DFT results

| crystal | space group | case | theory | formation energy [eV/atom] | measured |
|---|---|---|---|---|---|
| ordered Cs2.5Li0.5Sb | R-3m | without spin polarization | PBE | -0.41 | - |
| VRbHSe | P4/mmm | - | r2SCAN+rVV10 | -0.81 | - |
| Ga8CoTi2 | P4/mmm | - | r2SCAN | -0.33 | - |
| CuBi2RbSe3S | Cmcm | - | r2SCAN+rVV10 | -0.61 | - |
| IrLu5Sb3 | P63/mcm | - | r2SCAN | -0.94 | - |
| CuCdPS4 | Pna21 | - | r2SCAN | -0.44 | - |
| NaTaO5Te | C2/m | - | r2SCAN | -2.15 | - |
| SrO | P63/mmc | - | PBE0 | -2.74 | SrO (Fm-3m): formation enthalpy -592 kJ/mol (298 K, Kubaschewski thermochemical tables) |
| YBa2F7 | P21 | - | r2SCAN | -4.27 | - |
| LuTe | P-6m2 | - | r2SCAN | -1.30 | - |
| NiThP | P213 | - | r2SCAN | -1.05 | - |
| GaTc2V | Fm-3m | - | r2SCAN | -0.31 | - |
| B1 CdS | - | - | PBE | -0.52 | CdS (α (hexagonal), P63mc): formation enthalpy -162 kJ/mol (298 K) |
| FePbO3 | Pnma | - | r2SCAN+U | -1.34 | - |
| MnLaSi2 | Cmcm | - | PBEsol | -0.63 | - |
| KHSO4 | P21 | - | r2SCAN | -1.66 | KHSO4 (Pbca): formation enthalpy -1160.6 kJ/mol, or -1.7184 eV/atom (298.15 K) |
| AlSCl | Pca21 | - | r2SCAN+rVV10 | -1.51 | - |
| AlNb2C MAX phase | - | - | PBE | -0.54 | - |
| Al5Ba2 | Cmcm | - | r2SCAN | -0.25 | - |
| Ga2B3P5O20 | C2 | - | r2SCAN | -2.40 | - |
| HfIr2Si2 | P-3m1 | - | r2SCAN | -0.68 | - |
| ordered Ti2W0.5Mo0.5Ga | P4/mmm | - | r2SCAN | -0.34 | - |
| V2YSr3O8 | P4mm | - | r2SCAN | -3.12 | - |
| CoSiP2O8 | C2 | - | r2SCAN | -2.31 | - |
| VO2Br | Cm | - | r2SCAN+rVV10 | -1.85 | - |
| CrO3 | Ama2 | without spin polarization | r2SCAN+U | -1.49 | CrO3 (orthorhombic, Ama2): formation enthalpy -589.5 kJ/mol (298 K) |
| VO2(B) | C2/m | - | r2SCAN | -2.64 | VO2 (α): formation enthalpy -714.1 kJ/mol (298 K) |
| Al2Ge2O7 | P-31m | - | r2SCAN+rVV10 | -2.46 | - |
| Al2BeO4 | P-3m1 | - | PBE0 | -3.04 | Al2BeO4 (Pnma): formation enthalpy -2301 kJ/mol (298 K, Kubaschewski's thermochemical tables) |
| antiperovskite Mn4N | Pm-3m | - | PBE | -0.15 | formation enthalpy -30.3 kcal/mol (ε, 298.15 K, combustion calorimetry) |
| AlMn3TlO8 | R-3m | - | r2SCAN | -2.12 | - |
| N2H8S4 | I-42d | - | r2SCAN+rVV10 | -0.31 | NH4S2 (phase not stated): formation enthalpy -34.5 kcal/mol |